Simulation summary

Crystal  Space group  Case  measured  Functional  Remark  Result
α-germanium selenide  -  isolated sheet, 2 layers  GeSe (Pnma): electron affinity = 4.27 eV (ionisation energy less the band gap)  DFT (PBE)  -  electron affinity χ 3.54 eV
zinc-blende Si₀.₅Ge₀.₅  F-43m  -  -  SevenNet-l3i5 (machine-learned potential)  -  average volume per atom 21.9 Å³/atom
MgZn2O3  P3m1  Cu substituting for Zn (site 3 of 4), 8.33% Cu  MgZn2O3 (alloy, P63mc): band gap = 3.99 eV (film, optical transmission)  r²SCANh  -  calculated largest gap near EF 0.970 eV; calculated E_LUMO − E_HOMO 0.000 eV
Rb2Cu2Ti2P3N  Fmm2  -  -  MACE-MPA-0 (machine-learned potential)  doubtful: the cell and its end members may not have kept one structure  excess enthalpy over a mechanical mixture of P-4m2 RbCuTiN₂ and P-4m2 RbCuTiP₂ -14.10 meV/atom
(11-20) rhombohedral CoCuSi₄ surface  R-3m  7.8 Å film  -  r2SCAN meta-GGA  -  vacuum work function 4.62 eV
orthorhombic MgZnGeS₄  Imma  -  -  mBJ  -  me* 0.54 mₑ
monoclinic Ta₂PdSe₆  C2/m  isolated sheet, 1 layer  -  PBE+D3(BJ)  -  average nearest-neighbor distance 2.536 Å; distance between the outermost atomic planes 3.942 Å; lattice parameter a 3.360 Å; lattice constant b 18.86 Å
monoclinic ordered Hf₀.₃₇₅Ti₀.₆₂₅Si  Pm  -  -  DFT (PBEsol)  -  formation energy per atom -0.86 eV/atom
altaite (lead telluride)  -  (110) surface plane, 11.4 Å film  -  r2SCAN meta-GGA  doubtful: it includes the strain energy of another functional's geometry  specific surface energy 0.41 J/m^2
orthorhombic TaVNbWO₈  Imm2  -  -  WC  -  DOS near EF (about ±0.4 eV) 0.353 states/eV per atom
rhombohedral ordered Cd₀.₅Zn₀.₅S  R3m  Va_Cd⁰ center, 28-atom cell  -  DFT (PBEsol)  doubtful: the moment doesn't fit the electron count, so bands are partly filled on this k-mesh  cell spin magnetic moment 0.586 μB; maximum local spin moment 0.070 μB
Cd6S5Se  Cm  In substituting for Cd (site 1 of 6), 1 in 18  -  r2SCAN meta-GGA  -  energy of substitution 0.96 eV
hexagonal WTaS₄  P-6m2  P_S center (next to 3 Ta), 1 in 16  -  rev-vdW-DF2  -  DOS near EF (about ±0.4 eV) 0.351 states/eV per atom
triclinic Ga₅SbP₃As  P1  -  -  DFT (PBE)  -  me* 0.05 mₑ
Pt2NiCuAl5  P3m1  (11-20) surface, 8.1 Å film  -  DFT-LDA  -  calculated electronic band gap 0.00 eV
trigonal ordered Cd₀.₇₅Zn₀.₂₅Se  P3m1  As_Se center (site 1 of 4), 6.25% As  -  DFT (PBE)  doubtful: the moment doesn't fit the electron count, so bands are partly filled on this k-mesh  cell spin magnetic moment 0.555 μB; maximum local spin moment 0.313 μB
rhombohedral Pb₇S₆Se  R-3m  -  -  r2SCAN meta-GGA  -  formation energy per atom -0.68 eV/atom
monoclinic Ge₅HfN₈  Pm  S_N center (site 1 of 8), 1 in 16  -  SevenNet-l3i5 (machine-learned potential)  -  energy of substitution 0.85 eV
orthorhombic Nb₂WMoS₈  Pmm2  Ga_Nb center (site 1 of 2), 1 in 8  -  r2SCAN meta-GGA  -  DOS near EF (about ±0.4 eV) 0.370 states/eV per atom
cubic Li₂CdPd  Fm-3m  Ga_Pd center, 1 in 8  -  DFT (PBEsol)  -  energy of substitution 0.36 eV
NiCuSi  F-43m  -  -  PET-OMat-S (machine-learned potential)  -  polycrystalline P-wave velocity 5.125 km s⁻¹; vt (polycrystal) 1.441 km s⁻¹; ΘD (elastic) 206.2 K
(001) FeB-type titanium monosilicide surface  Pnma  9.9 Å film  -  rev-vdW-DF2  doubtful: it includes the strain energy of another functional's geometry  specific surface energy 2.68 J/m^2
rhombohedral IGZO (InGaZnO₄)  R3m  -  InGaZnO4 (R-3m): band gap = 3.5 eV (single crystal)  DFT (PBEsol)  -  calculated electronic band gap 1.15 eV
rhombohedral Li₁₆Nb₂N₈O  R-3  Va_Li⁰ center (next to 5 Li and 4 N), 27-atom cell  -  AM05  -  cell spin magnetic moment 1 μB; maximum local spin moment 0.227 μB